With HSE06, we obtain for K2VF5·H2O in C2/c a calculated direct gap E_g^dir of 3.58 eV. Calculations on BiGaO4 in Cmmm with HSE06 yield a calculated direct gap E_g^dir of 0.85 eV, a calculated E_g^SOC of 0.90 eV and a calculated direct gap E_g,dir with spin-orbit coupling included of 0.90 eV. With r2SCAN+rVV10, we obtain for KCdICl₂ in Cmcm a calculated direct gap E_g^dir of 3.15 eV and a calculated E_g^SOC of 2.86 eV. Calculations on SrAlSi₅O₂N₇ in P1 with GW (G0W0@r2SCAN) yield a calculated direct gap E_g^dir of 6.00 eV, a quasiparticle residue at the top of the valence band of 0.80, a Z_CBM of 0.85, a calculated E_g^SOC of 5.55 eV and a calculated direct gap E_g,dir with spin-orbit coupling included of 6.00 eV. With HSE06, we obtain for Cd₃(TeO₃)₂Br₂ in C2/m a calculated direct gap E_g^dir of 3.92 eV, a calculated E_g^SOC of 3.74 eV and a calculated direct gap E_g,dir with spin-orbit coupling included of 3.90 eV. With r2SCAN+rVV10, we obtain for Na₃BaSr₂As₂P in Amm2 a calculated direct gap E_g^dir of 1.57 eV. With r2SCAN, we obtain for zinc indium sulfide in I4̄2m a calculated direct gap E_g^dir of 1.95 eV. Measurements on ZnIn2S4 (hexagonal, P63mc) find a band gap of 2.4 eV (powder, UV-vis diffuse reflectance). With HSE06, we obtain for stannous fluoride in P3̄m1 a calculated direct gap E_g^dir of 4.49 eV, a calculated E_g^SOC of 4.00 eV and a calculated direct gap E_g,dir with spin-orbit coupling included of 4.46 eV. Calculations on Ba3Ca2Sb3 in P63/mcm with HSE06 yield a calculated direct gap E_g^dir of 0.17 eV and a calculated E_g^SOC of 0.14 eV. Calculations on YVIr₂Sb₂ in Pmn2₁ with HSE06 yield a calculated direct gap E_g^dir of 1.53 eV, a calculated E_g^SOC of 1.01 eV and a calculated direct gap E_g,dir with spin-orbit coupling included of 1.45 eV. Calculations on CsCeSiSe₄ in P2₁2₁2₁ with r2SCAN+rVV10 yield a calculated direct gap E_g^dir of 0.97 eV. With HSE06, we obtain for zinc selenide in R3m a calculated direct gap E_g^dir of 2.44 eV, a calculated E_g^SOC of 2.29 eV and a calculated direct gap E_g,dir with spin-orbit coupling included of 2.29 eV. As measured, ZnSe (F-43m) has a band gap of 2.58 eV (298 K, direct). With r2SCAN+rVV10, we obtain for Gd₄OsBr₄ in C2/c a calculated direct gap E_g^dir of 0.39 eV and a calculated E_g^SOC of 0.35 eV. Calculations on PbPdF₄ in I4/mcm with HSE06 yield a calculated direct gap E_g^dir of 3.38 eV, a calculated E_g^SOC of 2.87 eV and a calculated direct gap E_g,dir with spin-orbit coupling included of 3.19 eV. Calculations on CeY₂UO₈ in Pmmm with r2SCAN yield a calculated direct gap E_g^dir of 1.69 eV and a calculated E_g^SOC of 1.59 eV. With r2SCAN+rVV10, we obtain for Tl₂CuPa₂S₆ in C2/m a calculated direct gap E_g^dir of 0.38 eV and a calculated E_g^SOC of 0.22 eV. With HSE06, we obtain for SrN₂Br₂ in C2/m a calculated direct gap E_g^dir of 6.41 eV and a calculated E_g^SOC of 6.26 eV. Calculations on Li₂BaPa₂O₇ in I4/mmm with HSE06 yield a calculated direct gap E_g^dir of 5.03 eV, a calculated E_g^SOC of 4.53 eV and a calculated direct gap E_g,dir with spin-orbit coupling included of 4.53 eV. Calculations on K₂Na₄Be₂O₅ in P4₂/mnm with HSE06 yield a calculated direct gap E_g^dir of 4.20 eV and a calculated E_g^SOC of 4.14 eV. Calculations on NaAg₂PO₄ in I4̄2m with HSE06 yield a calculated direct gap E_g^dir of 3.06 eV and a calculated E_g^SOC of 1.88 eV. Calculations on ordered Cs₀.₃₇₅Rb₀.₆₂₅H in R3̄m with HSE06 yield a calculated direct gap E_g^dir of 3.19 eV and a calculated E_g^SOC of 3.19 eV. With HSE06, we obtain for Cs₂Mg(H₂P₂O₇)₂·2H₂O in P1̄ a calculated direct gap E_g^dir of 7.32 eV and a calculated E_g^SOC of 7.30 eV. Calculations on (NH₄)₂Cu₂P₆O₁₈·8H₂O in P1̄ with HSE06 yield a calculated direct gap E_g^dir of 4.53 eV. Calculations on Co2CrTi3(PO4)6 in R3 with HSE06 yield a calculated direct gap E_g^dir of 1.46 eV.